Within PBEsol, MgAg$_2$F$_8$ [I422, No. 97] is found to have a volume per atom of 12.8 Å^3/atom.
BaPbO$_2$ [P4/mmm, No. 123] was studied in MACE-MPA-0 (machine-learned potential) (remark: without LO-TO splitting), where its highest-frequency Γ mode without LO–TO splitting equals 256 1/cm.
IrCu$_3$ [C2/m, No. 12] (+2% equibiaxial strain in (001)) was studied in PBEsol, where its volume per atom equals 12.4 Å^3/atom.
Within r²SCAN, AuBiO2 [P63/mmc] is found to have an average electron effective mass of 0.45 m_0.
Within PBEsol, BaGe$_3$O$_4$ [P$\bar{6}$2c, No. 190] is found to have a bulk modulus B of 44 GPa.
Sn2GeTe3 [Immm] was studied in PET-MAD-S 1.6 (machine-learned potential), where its volume per atom equals 30.6 Å^3/atom.
Within r²SCAN, cubic antiperovskite Ba$_3$SnO is found to have a volume per atom of 32.6 Å^3/atom. Measurements on Ba3SnO (Pm-3m) find a volume of 32.34 Å³/atom (diffraction).
Within PET-OMat-S (machine-learned potential), In$_3$Al$_2$Sb$_3$As$_2$ [Cm, No. 8] is found to have a volume per atom of 30.8 Å^3/atom.
Within TASK, Rb$_2$Sn$_2$AsBi [P3m1, No. 156] is found to have a hole eff. mass (directional harmonic avg.) of 0.235 m_0.
Within r²SCAN, Ag2HgSiS2Te2 [Aem2] is found to have a hole eff. mass (directional harmonic avg.) of 0.269 m_0 and a 50th-percentile optical transition energy of 4.193 eV.
Co2Ni2Cu3 [Imm2] was studied in PBEsol, where its lattice parameter a equals 2.457 Å, its unit cell dimension b equals 3.558 Å, its c equals 17.26 Å, its crystallographic density D$_x$ equals 9.375 g/cm3, its average distance from each atom to its closest neighbor equals 2.449 Å and its shortest Ni nearest-neighbour distance equals 2.440 Å.
Within HSE06, wurtzite ZnO [P63mc] (+1.5% shear strain between [11-20] and [1-100]) is found to have an average electron effective mass of 0.24 m_0. Measurements on unstrained ZnO (hexagonal (C6v), P63mc) find an electron mass of 0.28 m_e (single crystal).